TlTe (I4/mcm): theory against experiment

### Lattice constant c
| source | value | notes |
|---|---|---|
| PBE | 6.2 Å | calculated |
| r²SCAN | 6.179 Å | calculated |
| expt. | 6.175 Å | body-centred tetragonal |

### Density
| source | value | notes |
|---|---|---|
| r²SCAN+rVV10 | 8.46 g/cm³ | calculated |
| PBE | 8.055 g/cm³ | calculated |
| r²SCAN | 8.17 g/cm³ | calculated |
| expt. | 8.42 g/cm³ | tetragonal |

### Lattice constant a
| source | value | notes |
|---|---|---|
| PBE | 13.29 Å | calculated |
| r²SCAN | 13.2 Å | calculated |
| expt. | 12.961 Å | - |
| expt. | 12.95 Å | body-centred tetragonal |
| expt. | 12.953 Å | diffraction |

### Formation energy
| source | value | notes |
|---|---|---|
| r²SCAN | -0.293 eV/atom | calculated |
| r²SCAN+rVV10 | -0.276 eV/atom | calculated |
| PET-OMAD-S (machine-learned potential) | -0.21 eV/atom | calculated |
| PBE | -0.244 eV/atom | calculated |
| expt. | -45 kJ/mol, or -0.233 eV per atom | formation enthalpy, at 298 K, by electromotive force measurements |

### Volume
| source | value | notes |
|---|---|---|
| r²SCAN | 33.65 Å³/atom | calculated |
| PET-OMAD-S (machine-learned potential) | 31.33 Å³/atom | calculated |
| PBE | 34.19 Å³/atom | calculated |
| MACE-MPA-0 (machine-learned potential) | 34.77 Å³/atom | calculated |
| r²SCAN+rVV10 | 32.58 Å³/atom | calculated |
| expt. | 32.37 Å³/atom | diffraction |